crystal, symmetry, case, method, remark, result, experiment
alpha-KHF2, -, uniaxial strain ε = -1.5% along [100], DFT (PBE), -, cell parameter along the c axis 6.924 angstrom; density ρ 2.291 g/cm3; mean nearest-neighbour distance 1.560 angstrom; min. H–1NN distance 1.152 angstrom; longest center-to-vertex distance in the H coordination polyhedron 1.152 angstrom; average Poisson strain 0.474 %, "unstrained KHF2 (tetragonal, I4/mcm): a = 5.67, c = 6.81 Å, density = 2.37 g/cm³ (298 K)"
Cu3Te2, "P4mm, #99", -, r2SCAN meta-GGA, -, electronic density of states near the Fermi level (within about 0.2 eV) 0.398 states/eV per atom, -
Fe2O3, "R-3c, #167", uniaxial strain ε = +1% along [11-20], DFT (PBE), -, total magnetic moment per atom 0.40 μ_B/atom, "unstrained Fe2O3 (α (hematite), R-3c): saturation moment per atom = 0.002 μB (in a saturating field, along perpendicular to [111], weak ferromagnetic moment of canted antiferromagnet)"
HfTaC2, "R-3m, #166", same cell size and shape as HfZrC2, DFT (PBE), -, mean nearest-neighbour distance 2.324 angstrom; average Ta-site bond length (6 nearest neighbors) 2.307 angstrom, -
fcc Co, -, -, EAM (force field), -, V/N 11.3 Å³/atom, volume = 11.13 Å³/atom (diffraction)
BiGaAl2Sb4, "P-4m2, #115", -, r2SCAN meta-GGA, -, V/N 32.5 Å³/atom, -
MgGeN2, "P3m1, #156", -, DFT (PBE), doubtful: the gap is so narrow that the bands may be inverted, hole effective mass (harmonic mean over directions) 0.462 m_0, -
1T-PtSe2, "P-3m1, #164", -, DFT (PBE), -, density of states at the Fermi level 0.255 states/eV per atom, -